Simulation summary

zinc-blende ZnS (F-43m), -1.6% uniaxial strain along [111] by PET-OMAD-S (machine-learned potential) => cell volume per atom 19.1 Å³ per atom; vs experiment: unstrained ZnS (F-43m): volume = 19.84 Å³/atom (diffraction)
CsO3Br (R3m, no. 160) by DFT (PBEsol) => cell volume per atom 19.6 Å³ per atom
rocksalt calcium monosulfide (Fm-3m, no. 225) by DFT (PBEsol) => cell volume per atom 22.3 Å³ per atom; vs experiment: volume = 23.03 Å³/atom (diffraction)
wurtzite indium mononitride, under 1.5 GPa by DFT (PBEsol) => cell volume per atom 15.2 Å³ per atom; vs experiment: InN (P63mc) at ambient pressure: volume = 15.39 Å³/atom (diffraction)